compound  symmetry  system  theory  remark  result  lab value
Heusler TiFe2Sn (110)  -  8.4 Å thick  MACE-MPA-0 (machine-learned potential)  -  surface energy γ 1.85 J m⁻²  -
Li2TaNbO6  R3, No. 146  Sn replacing Nb (SnNb), on 1 of 4 sublattice sites  LDA  -  total spin moment ms of the cell 0.967 μ_B; largest single-site spin moment (m_max) 0.062 μ_B  -
zinc blende boron monoarsenide  -  Sn replacing As (SnAs), on 1 of 27 sublattice sites  SevenNet-l3i5 (machine-learned potential)  -  substitution energy 1.14 eV  -
GeSiS4  I-4, No. 82  As replacing S (AsS), on 1 of 20 sublattice sites  LDA  -  total spin moment ms of the cell 1 μ_B; largest single-site spin moment (m_max) 0.758 μ_B  -
Sn4S6TeSe  R3m  -  GGA-PBEsol  -  formation energy from the elements -0.36 eV atom⁻¹  -
K2PtSi2  P-3m1  (11-20) surface, 8.6 Å film  r²SCAN  -  ionisation energy 3.61 eV  -
CuGaSSe (11-20)  P3m1, No. 156  7.9 Å thick  GGA-PBE  -  average nearest-neighbor distance 2.346 angstrom; vertical distance between the film's topmost and bottommost nuclei 6.926 angstrom; separation of the closest pair of atoms 2.302 angstrom  -
RuNiGe2 (010)  Pmc21, No. 26  6.2 Å thick  GGA-PBEsol  -  E_vac − EF 4.38 eV  -
Zr4Al2CN  P-3m1, No. 164  Ti replacing Zr (TiZr) (next to 3 N), on 1 of 16 sublattice sites  GGA-PBEsol  -  length of lattice vector a 3.250 angstrom; unit cell dimension c 14.30 angstrom; mean distance between the dopant and its 3 nearest neighbours 2.127 angstrom; relative change in volume per atom -1.182 %  -
Ga6N5As  P3m1, No. 156  neutral missing N atom (VN) (site 4 of 5), 36-atom supercell, referenced to the pure elements  MACE-MPA-0 (machine-learned potential)  -  defect formation energy 3.45 eV  -
Ag3SnP7 (010)  P21/m, No. 11  5.5 Å thick  r2SCAN+D3(BJ)  -  E_vac − EF 5.41 eV  -
HfOs  Pm-3m  (110) surface, 11.4 Å film  r²SCAN  -  E_vac − EF 4.61 eV  -
Be4NiSi  F-43m  As substituting for Si, 1 in 8  PET-MAD-S 1.6 (machine-learned potential)  -  substitution energy 1.42 eV  -
Y3Sc2InN6  P2/m, No. 10  neutral missing Sc atom (VSc), 24 atoms per supercell  GGA-PBEsol  doubtful: the moment doesn't fit the electron count, so bands are partly filled on this k-mesh  total spin moment ms of the cell 2.011 μ_B; largest single-site spin moment (m_max) 0.198 μ_B  -
Ni3Bi4 (001)  C2/m, No. 12  5.5 Å thick  LDA  -  density of states within about 0.2 eV of the Fermi energy 0.587 states/eV per atom  -
ZrSeTe  -  Y replacing Zr (YZr) in a sheet, Y doping level: 25%  SCAN  doubtful  density of states within about 0.4 eV of the Fermi energy 0.207 states/eV per atom  -
titanium monosilicide (TiSi)  Cmmm, No. 65  Ta replacing Ti (TaTi), on 1 of 16 sublattice sites  GGA-PBEsol  -  length of lattice vector a 3.594 angstrom; b-axis lattice constant 4.175 angstrom; unit cell dimension c 3.787 angstrom; mean distance between the dopant and its 12 nearest neighbours 2.750 angstrom; relative change in volume per atom 0.662 %  -
La2PtAu  Amm2  (010) surface, 3.9 Å film  GGA-PBEsol  -  density of states within about 0.2 eV of the Fermi energy 1.007 states/eV per atom  -
zinc blende ZnSe (110)  -  15.9 Å thick  HSE06@PBE  -  ionisation energy 6.33 eV  ionisation energy = 6.82 eV ((110) face, photothreshold)
PbCd2SeTe2  Cm, No. 8  -  GGA-PBEsol  -  effective mass of electrons 0.31 m0  -
Na10In2Se7S  Pm, No. 6  -  MACE-MPA-0 (machine-learned potential)  -  compression modulus 21 GPa  -
TaWGe4 (100)  Cmmm, No. 65  4.7 Å thick  GGA-PBEsol  -  average nearest-neighbor distance 2.634 angstrom; vertical distance between the film's topmost and bottommost nuclei 2.907 angstrom; separation of the closest pair of atoms 2.623 angstrom  -
Mg2CdZn2S5 (11-20)  R3m, No. 160  5.9 Å thick  GGA-PBEsol  -  surface energy γ 0.53 J m⁻²  -
Ni3Cu3Sn2  Pm  -  WC  -  density of states within about 0.4 eV of the Fermi energy 0.534 states/eV per atom  -
pyrite-type tin(IV) oxide (001)  -  10.2 Å thick  LDA  -  ionisation energy 7.70 eV  SnO2 (rutile, P42/mnm): ionisation energy = 8.5 eV
tetragonal TlInSe2  I4/mcm  -  PET-OMAD-S (machine-learned potential)  -  formation energy from the elements -0.49 eV atom⁻¹  -
KCo2In9  P6/mmm, No. 191  -  r2SCAN+rVV10  -  density of states within about 0.4 eV of the Fermi energy 0.281 states/eV per atom  -
orthorhombic PtSi  Pnma  (100) surface, 8.4 Å film  rev-vdW-DF2  -  E_vac − EF 5.14 eV  PtSi (Pnma): work function = 4.97 eV
B33 HfNi (001)  -  12.0 Å thick  SevenNet-l3i5 (machine-learned potential)  -  surface energy γ 1.48 J m⁻²  -
hcp Zn  P63/mmc  (10-10) surface, 13.7 Å film  GGA-PBE  -  density of states within about 0.4 eV of the Fermi energy 0.283 states/eV per atom  -
CdGeN2  P3m1  (11-20) surface, 8.2 Å film  PW91  -  EA 4.79 eV  -
alpha-Zr  P63/mmc  (0001) surface, 10.2 Å film  GGA-PBEsol  -  E_vac − EF 4.28 eV  Zr (P63/mmc): work function = 3.93 eV (mean of literature values)